Simulation summary

Hf4NbN5 in I4/mmm by revTPSS → electronic DOS in a window of about ±0.2 eV centered on the Fermi energy 0.287 states/eV per atom
ZrTa$_2$WC$_4$ in Cmmm, +1% biaxial strain in the (010) plane by r2SCAN → electronic DOS in a window of about ±0.2 eV centered on the Fermi energy 0.292 states/eV per atom
CoAl in Cm by rev-vdW-DF2 → electronic DOS in a window of about ±0.2 eV centered on the Fermi energy 0.846 states/eV per atom, spin polarization near the Fermi level -15.97 %, maximum site-projected spin moment 0.306 μB
PtNi$_3$SiGe$_3$ in Pm, on the lattice of CoNi3SiGe3 by optB86b-vdW → electronic DOS in a window of about ±0.2 eV centered on the Fermi energy 0.315 states/eV per atom
HgSiCSe, freestanding sheet, +1.5% biaxial strain in its plane by PBEsol+SOC → electronic DOS in a window of about ±0.2 eV centered on the Fermi energy 0.405 states/eV per atom
WNbTe4, 2D form, in-plane strain: +2%, biaxial by PBEsol → electronic DOS in a window of about ±0.2 eV centered on the Fermi energy 0.420 states/eV per atom, mean in-plane 2D stress (positive = tensile) 2.116 N/m
NiPdGe in P4/nmm by PBEsol → electronic DOS in a window of about ±0.2 eV centered on the Fermi energy 0.171 states/eV per atom
PdCd$_3$ in Pm$\bar{3}$m, +3% uniaxial strain along [001], other dimensions held by vdW-DF2 → electronic DOS in a window of about ±0.2 eV centered on the Fermi energy 0.343 states/eV per atom, mean carrier speed at the Fermi energy 11.16 10⁵ m/s, strain energy per atom 4.514 meV/atom, applied uniaxial stress (σ > 0 for tension) 2.014 GPa
Sr$_2$TiNbO$_6$ in P4/mmm, -3% biaxial strain in the (001) plane, other dimensions held by vdW-DF-cx → electronic DOS in a window of about ±0.2 eV centered on the Fermi energy 0.184 states/eV per atom
Ir2Pt2GeSi3 in Pm by PBE → electronic DOS in a window of about ±0.2 eV centered on the Fermi energy 0.153 states/eV per atom
TiMo$_3$ in R$\bar{3}$m by PW91 → electronic DOS in a window of about ±0.2 eV centered on the Fermi energy 0.794 states/eV per atom, mean carrier speed at the Fermi energy 5.384 10⁵ m/s
VNbSe4 in P-6m2, +1.6% biaxial strain in the (0001) plane by PBE+D3(BJ) → electronic DOS in a window of about ±0.2 eV centered on the Fermi energy 0.578 states/eV per atom, spin polarization near the Fermi level -18.21 %, maximum site-projected spin moment 0.927 μB, strain energy per atom 5.412 meV/atom, ⟨σ$_∥$⟩ (tension positive) 2.822 GPa
ZnSiN$_2$ in P$\bar{6}$m2 by PBEsol+D3(BJ) → electronic DOS in a window of about ±0.2 eV centered on the Fermi energy 0.260 states/eV per atom
ReSeTe, freestanding sheet by PW91 → electronic DOS in a window of about ±0.2 eV centered on the Fermi energy 0.783 states/eV per atom
CoPtAl$_2$ in P4/mmm by revTPSS → electronic DOS in a window of about ±0.2 eV centered on the Fermi energy 0.311 states/eV per atom, mean carrier speed at the Fermi energy 7.123 10⁵ m/s, spin polarization near the Fermi level 30.72 %, maximum site-projected spin moment 0.822 μB
Pb$_2$RuNbO$_6$ in P4/mmm by PBE → electronic DOS in a window of about ±0.2 eV centered on the Fermi energy 0.280 states/eV per atom, spin polarization near the Fermi level -50.37 %, maximum site-projected spin moment 0.834 μB
CrAs in Pnma, -2.4% biaxial strain in the (100) plane by PBE → electronic DOS in a window of about ±0.2 eV centered on the Fermi energy 0.535 states/eV per atom, spin polarization near the Fermi level -10.37 %, maximum site-projected spin moment 2.260 μB [experiment: unstrained CrAs (orthorhombic MnP-type, Pnma): ordered moment = 1.7 μB (powder, for Cr, neutron diffraction)]
Mo in Im-3m by r2SCAN → electronic DOS in a window of about ±0.2 eV centered on the Fermi energy 0.562 states/eV per atom, mean carrier speed at the Fermi energy 8.383 10⁵ m/s, arithmetic mean of the Voigt and Reuss shear moduli 127.8 GPa, VRH Young's modulus 331.9 GPa, C11 497.0 GPa, C12 164.4 GPa [experiment: shear modulus = 125.6 GPa, Young's modulus = 324 GPa (bcc, 298 K), C11 = 455 GPa (single crystal), C12 = 176 GPa (single crystal, 293 K, ultrasonic)]
MoTiC$_2$ in P$\bar{6}$m2 by r2SCAN → electronic DOS in a window of about ±0.2 eV centered on the Fermi energy 0.386 states/eV per atom, mean carrier speed at the Fermi energy 5.974 10⁵ m/s
NbMoS2Se2 in P3m1, -0.8% biaxial strain in the (0001) plane by PBE → electronic DOS in a window of about ±0.2 eV centered on the Fermi energy 0.464 states/eV per atom
MoAu$_7$ in Im$\bar{3}$m by revPBE → electronic DOS in a window of about ±0.2 eV centered on the Fermi energy 0.418 states/eV per atom, spin polarization near the Fermi level 37.52 %, maximum site-projected spin moment 2.661 μB
nickeline (NiAs) in P6$_3$/mmc, +2% biaxial strain in the (10-10) plane, other dimensions held by PBE → electronic DOS in a window of about ±0.2 eV centered on the Fermi energy 0.593 states/eV per atom, mean carrier speed at the Fermi energy 5.281 10⁵ m/s, strain energy per atom 9.690 meV/atom, ⟨σ$_∥$⟩ (tension positive) 5.174 GPa
rock-salt InN in Fm$\bar{3}$m, +2.4% biaxial strain in the (001) plane by RPBE (remark: doubtful) → electronic DOS in a window of about ±0.2 eV centered on the Fermi energy 0.038 states/eV per atom
Ti$_3$Co$_2$NiSi$_3$ in Amm2, +2.25% biaxial strain in the (001) plane, other dimensions held by PBE → electronic DOS in a window of about ±0.2 eV centered on the Fermi energy 0.801 states/eV per atom, strain energy per atom 16.79 meV/atom, ⟨σ$_∥$⟩ (tension positive) 8.692 GPa
YB$_6$ in Pm$\bar{3}$m, +2.25% biaxial strain in the (111) plane, other dimensions held by PBEsol → electronic DOS in a window of about ±0.2 eV centered on the Fermi energy 0.126 states/eV per atom, strain energy per atom 10.50 meV/atom, ⟨σ$_∥$⟩ (tension positive) 7.791 GPa
Mg$_2$CuZnO$_4$ in P4/mmm by PBEsol → electronic DOS in a window of about ±0.2 eV centered on the Fermi energy 0.175 states/eV per atom
ordered ZnS$_{0.75}$Se$_{0.25}$ in Cmmm by PBE (remark: doubtful) → electronic DOS in a window of about ±0.2 eV centered on the Fermi energy 0.162 states/eV per atom
IrCu$_2$Al in R3m, at 7.5 GPa by r2SCAN → electronic DOS in a window of about ±0.2 eV centered on the Fermi energy 0.414 states/eV per atom
Zn$_2$Bi in P6/mmm by LDA (remark: doubtful) → electronic DOS in a window of about ±0.2 eV centered on the Fermi energy 0.419 states/eV per atom
SnGe3 in P3m1, +1% uniaxial strain along [0001], other dimensions held by LDA → electronic DOS in a window of about ±0.2 eV centered on the Fermi energy 0.186 states/eV per atom, strain energy per atom 0.882 meV/atom, applied uniaxial stress (σ > 0 for tension) 1.240 GPa
ω-Zr by PBE+SOC → electronic DOS in a window of about ±0.2 eV centered on the Fermi energy 0.948 states/eV per atom, mean carrier speed at the Fermi energy 3.425 10⁵ m/s
Si3C in Pmn21 by PBE → electronic DOS in a window of about ±0.2 eV centered on the Fermi energy 0.127 states/eV per atom